| Formula | Space group | Functional | Remark | Formation energy from the elements [eV per atom] | lab value |
|---|---|---|---|---|---|
| hexagonal ScP | P6$_{3}$/mmc | OFR2 | - | -1.50 | ScP (Fm-3m): formation enthalpy -343 kJ/mol (298 K, Knudsen effusion at 1767-2209 K) |
| Sr2LiAuO4 | P4/mmm | HSE | - | -1.92 | - |
| trigonal Na$_{2}$TiN$_{2}$ | P$\bar{3}$m1 | PET-MAD-S 1.6 (machine-learned potential) | - | -0.74 | - |
| tetragonal TaGeBi | P4/nmm | PET-OMat-S (machine-learned potential) | - | 0.07 | - |
| trigonal ZrVSnS$_{6}$ | P3m1 | rev-vdW-DF2 | - | -1.01 | - |
| cubic NbRuCu$_{4}$ | F$\bar{4}$3m | HSE | - | 0.04 | - |
| metacinnabar (HgS) | - | WC | - | -0.20 | formation enthalpy -54 kJ/mol (black, cubic, 298 K) |
| rhombohedral In$_{2}$BiS | R$\bar{3}$m | r²SCAN+D4 | - | -0.22 | - |
| monoclinic LuBiH$_{2}$O$_{2}$S$_{2}$ | Pm | LAK | doubtful: it includes the strain energy of another functional's geometry | -1.55 | - |
| tetragonal LaLuN$_{2}$ | P4/mmm | r²SCAN | doubtful | -1.67 | - |
| triclinic BaSrCuAsO | P$\bar{1}$ | HSE | - | -1.51 | - |
| HfTi3CrC5 | R3m | vdW-DF-C09 | - | -0.78 | - |
| orthorhombic W$_{6}$CoPtNi$_{4}$ | Amm2 | PET-OMat-S (machine-learned potential) | - | 0.03 | - |
| Zr2Fe2In | P4/mbm | TM | doubtful: it includes the strain energy of another functional's geometry | -0.21 | - |
| orthorhombic Fe$_{3}$PtNi$_{4}$ | Pmmm | AM05 | doubtful: it includes the strain energy of another functional's geometry | -0.05 | - |
| cubic InFeIr$_{2}$ | Fm$\bar{3}$m | PET-OMat-S (machine-learned potential) | - | 0.05 | - |